Simulation summary

PET-OMat-S+D3(BJ) (machine-learned potential) gives Mg3Sn2SiN6 in No. 157 a bulk modulus of 131 GPa.

SevenNet-l3i5 (machine-learned potential) gives ordered InP0.5Sb0.5 in No. 166 a bulk modulus of 59 GPa.

rigid-ion Morse (force field) gives ordered Sn0.25Ge0.25Si0.5O2 in No. 1 a bulk modulus of 3 GPa.

Experiment gives CaWO4 (I41/a) a bulk modulus of 77 GPa (scheelite, powder, high-pressure X-ray diffraction). PET-OMat-S (machine-learned potential) predicts that CaWO4 in I41/a has a bulk modulus of 73 GPa.

PBE predicts that Sc2BiAlO6 in No. 148 has a bulk modulus of 140 GPa.

PET-OMat-S (machine-learned potential) gives ordered Al0.5Ga0.5N in No. 166 a bulk modulus of 214 GPa.

MACE-MPA-0 (machine-learned potential) gives HfZrNbN3 in No. 11 a bulk modulus of 266 GPa.

EAM (force field) gives Fe3CoPtNi in Amm2 a bulk modulus of 159 GPa.